First-principles data

Ca2PtAu (Amm2); r²SCAN; heat of formation -0.92 eV atom⁻¹
CsPb2Br5 (Cmmm); r²SCAN+rVV10; heat of formation -1.28 eV atom⁻¹
Ra2Fe2O5 (I4/mmm); r²SCAN+U; heat of formation -2.18 eV atom⁻¹
NiRuF6 (R-3); r²SCAN+U; heat of formation -2.12 eV atom⁻¹
ScAl2CON (R-3m); r²SCAN; heat of formation -1.81 eV atom⁻¹
CaAgAuAl2 (P4/nmm); r²SCAN; heat of formation -0.50 eV atom⁻¹
NaBeF3 (sodium trifluoroberyllate) (P2_12_12_1); r²SCAN+rVV10; heat of formation -3.33 eV atom⁻¹
monoclinic silver monoxide; HSE06; heat of formation 0.10 eV atom⁻¹; vs expt.: formation enthalpy = -12 kJ/mol (at 298 K)
CeRuAg2 (P4/nmm); PBE; heat of formation -0.09 eV atom⁻¹
CsKSe (Pnma); HSE06; heat of formation -1.20 eV atom⁻¹
VPS3 (C2/m); r²SCAN+rVV10; heat of formation -0.79 eV atom⁻¹
RbCuHf2Te5 (Cmcm); r²SCAN; heat of formation -0.95 eV atom⁻¹
CuCoO2 delafossite; PBEsol; heat of formation -0.93 eV atom⁻¹
CsRb2Au3As2 (R-3m); r²SCAN+rVV10; heat of formation -0.58 eV atom⁻¹
Mg2SnF6 (P-31m); HSE06; heat of formation -3.17 eV atom⁻¹
La2Sn5 (Cmmm); r²SCAN; heat of formation -0.64 eV atom⁻¹
V2Co3RhGa2 (P-4m2); PBE; heat of formation -0.33 eV atom⁻¹
Cr(SO4)F (P4/n); r²SCAN+U; heat of formation -2.02 eV atom⁻¹
MgF2 (magnesium difluoride) (I4_1/amd); r²SCAN+D3; heat of formation -3.81 eV atom⁻¹; vs expt.: MgF2 (P42/mnm): formation enthalpy = -1124 kJ/mol (quoted CODATA key value)
ThTiN3 (Pbam); r²SCAN; heat of formation -1.59 eV atom⁻¹
IrSI (Pnma); r²SCAN+rVV10; heat of formation -0.25 eV atom⁻¹
BiZnF6 (R-3); PBEsol; heat of formation -2.13 eV atom⁻¹
TiMn2Pt3Sb3 (C222); r²SCAN; heat of formation -0.71 eV atom⁻¹
Y2SbO2 (I4/mmm); r²SCAN; heat of formation -2.97 eV atom⁻¹